Simulation summary

Calculations on a (11-20) slab of rhombohedral manganese hafnium oxide (MnHfO3) (No. 161) with r2SCAN yield an ionization potential of 5.2 eV. With r2SCAN, we obtain for orthorhombic Ir-Ga compound Ir2Ga (No. 55) a mean atomic volume of 14 Å^3/atom. With r2SCAN, we obtain for cubic potassium tin tungsten oxide (K2Sn2W3O12) (No. 199) a B_0 of 19 GPa. Calculations on KNa2Sb (Fm-3m) with r²SCAN+rVV10 yield a net magnetization of 0.0 μB per atom. With r2SCAN, we obtain for the (111) surface of La7Mg5Hf3TaO24 (P1) a surface formation energy of 1.4 J m-2. Calculations on tetragonal Ni-Cu compound Ni3Cu (No. 139) with r2SCAN yield a ρ of 9.31 g cm⁻³, an energy above the lowest-energy combination of other phases of 41 meV/atom, a cohesive energy E_c of 4.41 eV atom⁻¹ and a D(E_F) of 0.83 per eV per atom. Calculations on the oxygen interstitial in AlB2-type titanium diboride with PBEsol yield a binding energy (BE) of one additional O atom of -2.18 eV, a partial atomic volume of a single added O atom of 10.5 Å^3 and a change in total cell magnetisation on addition of one oxygen atom of 0.00 μ_B. Calculations on CsSiTe2 (P42/nmc) with HSE06 yield a calculated smallest valence-to-conduction band separation at the same k-point of 2.32 eV and a calculated E_g (with SOC) of 2.21 eV. With a learned potential, harmonic, on a structure that the potential relaxed and DFT didn't, we obtain for monoclinic Na8GdGa6Ge5O24(CH4)(BH4) (No. 3) a frequency of the softest zone-centre optic mode with a machine-learning interatomic potential (negative when imaginary) of 43 cm^-1, a highest zone-centre mode wavenumber from an ML force field neglecting LO/TO splitting of 3111 cm^-1, a phonon ω_min over cell-doubling q (ML potential, < 0 if imaginary) of 33 cm^-1, a most negative phonon frequency (MLIP, 0 if no imaginary modes) of 0 cm^-1, a maximum phonon frequency (machine-learning potential) of 3111 cm^-1 and a mean phonon frequency ⟨ω⟩ (MLIP) of 524 cm^-1. Calculations on Ni3Sn-type lanthanum trialuminide (No. 194) with r2SCAN yield a mean atomic volume of 22 Å^3/atom. Calculations on orthorhombic bismuth aluminum oxide (BiAlO4) (No. 65) with HSE06 yield a calculated band gap E_g of 1.5 eV. With HSE06, we obtain for rhombohedral germanium selenide (No. 166) a calculated smallest valence-to-conduction band separation at the same k-point of 0.48 eV. In the lab, GeSe (Pnma) shows a smallest direct gap of 1.15 eV (single crystal, room-temperature absorption). With r²SCAN+rVV10, we obtain for monoclinic magnesium tin selenide (MgSn4Se5) (No. 12) a net magnetization of 0.0 μB per atom. With r2SCAN, we obtain for tetragonal magnesium iridium zinc boride (Mg2Ir5ZnB2) (No. 127) a ρ of 14.15 g cm⁻³, an energy above the lowest-energy combination of other phases of -56 meV/atom, a cohesive energy E_c of 5.79 eV atom⁻¹ and a D(E_F) of 0.30 per eV per atom. With HSE06, we obtain for orthorhombic bismuth iron chloride (BiFeCl4) (No. 50) a calculated smallest valence-to-conduction band separation at the same k-point of 3.11 eV. Calculations on tetragonal LaDyO2Cl2 (No. 129) (gap: HSE06, wavelength: 420, thickness: 500) with r²SCAN+rVV10 (remark: 4f levels left out) yield a calculated Kane energy E_P of the lowest direct interband transition of 0.00 eV.